Calculated properties

## GaAl2N3 (P-3m1), at 12 GPa
HSE06 results
calculated E_g (direct): 5.987 eV
expt.: GaAl2N3 (alloy, P63mc): band gap 4.87 eV (film, optical transmittance and reflectance)

## Cs2MoO2S2 (C2/c), -2.4% (001) biaxial strain
B1WC results
calculated E_g (direct): 3.419 eV